{"formula": "SiO₂", "sg": "P6₃22, #182", "xc": "DFT-LDA", "computed direct gap E_g,dir [eV]": 5.393, "measured": "SiO2 (P42/mnm): optical gap = 8.75 eV (single crystal, 290 K, optical absorption threshold)"}
{"formula": "Y₄Al₃N₇ (yttrium aluminum nitride)", "sg": "R3m, #160", "xc": "PET-OMAD-S (machine-learned potential)", "incompressibility [GPa]": 184}
{"formula": "VCu₃ intermetallic", "sg": "P6₃/mmc, #194", "xc": "MACE-MPA-0 (machine-learned potential)", "remark": "not the ground state", "Hill shear modulus [GPa]": 48.26, "Hill-averaged Young's modulus [GPa]": 129.0, "ΔE relative to P4/mmm [meV atom⁻¹]": 101.5, "Poisson's ratio (Voigt–Reuss–Hill average)": 0.336, "polycrystalline longitudinal elastic wave velocity v_l [km/s]": 4.976, "speed of sound (shear waves, polycrystal) [km/s]": 2.473}
{"formula": "Zr₂PtSi₂ (zirconium platinum silicide)", "sg": "Immm, #71", "xc": "DFT (PBEsol)", "formation energy per atom [eV/atom]": -1.12}
{"formula": "HfZr₂Cu intermetallic", "sg": "P4/mmm, #123", "xc": "MS-PBEl", "remark": "doubtful", "average Fermi velocity [10⁵ m/s]": 2.927}
{"formula": "C₅H₁₀N₁₀O₂", "sg": "P1̄, #2", "xc": "r2SCAN+D3(BJ)", "remark": "doubtful: the cell isn't fully relaxed", "hole eff. mass (directional harmonic avg.) [m_0]": 4.386}
{"formula": "W₃Mo₄ intermetallic", "sg": "Fmm2, #42", "case": "+1.6% uniaxial strain parallel to [001]", "xc": "DFT (PBEsol)", "D(E) averaged from about 0.2 eV below to about 0.2 eV above E_F [states/eV per atom]": 0.581, "E_strained − E_unstrained [meV atom⁻¹]": 4.023, "uniaxial stress σ (positive in tension) [GPa]": 5.357}
{"formula": "SrZrTeO6", "sg": "P312", "case": "at 9 GPa", "xc": "DD-r2SCANH", "strong-absorption onset (α = 10 μm⁻¹) [eV]": 7.263, "R(589 nm) [%]": 7.864, "refractive index at a wavelength of 589 nm": 1.780, "extinction coefficient at 589 nm": 0.000, "refractive index at a wavelength of 193 nm": 2.048, "extinction coefficient at 193 nm": 0.006}